C5H4NBr3 (C2/m): calculated and measured properties

Volume. Calculations give 15.6 Å³/atom with r2SCAN+rVV10. Experiment gives 15.90 Å³/atom (133 K, diffraction).